Compound & Symmetry & System & Theory & Remark & Calculated direct gap E$_{g}$,dir [eV] & lab value \\
\hline
CsHSO4 & P21/c & -1.5% biaxial strain in the (100) plane & PBE+D3(BJ) & - & 5.754 & - \\
BiNbO$_{4}$ (bismuth orthoniobate) & Cmmm, #65 & external pressure of 4 GPa & HSE03 & - & 2.066 & BiNbO4 (P-1): optical gap 3.36 eV (at an unstated temperature, by diffuse reflectance, on a polycrystal) \\
SnMoS$_{4}$ & P$\bar{6}$m2, #187 & - & DFT (LDA) & doubtful: the gap is so narrow that the bands may be crossed or inverted & 1.191 & - \\
MoWSe$_{4}$ & P$\bar{3}$m1, #164 & +2.4% [11$\bar{2}$0] uniaxial strain, lateral dimensions fixed & PBE+D3(BJ) & - & 1.205 & unstrained MoWSe4 (alloy, P63/mmc): smallest direct gap 1.56 eV (optical absorption at room temperature) \\
Pb2Si3C5 & C2 & - & LAK & - & 2.516 & - \\
TiSiO$_{4}$ (titanium orthosilicate) & F$\bar{4}$3m, #216 & lattice fixed to that of ZrSiO$_{4}$ & DFT-HSE06 & - & 5.126 & - \\
PbCdS$_{2}$ & P3m1, #156 & - & WC & - & 1.774 & - \\
tetragonal CsAuCl$_{3}$ perovskite & - & +1.6% [001] uniaxial strain & HSE06@PBE & - & 1.164 & - \\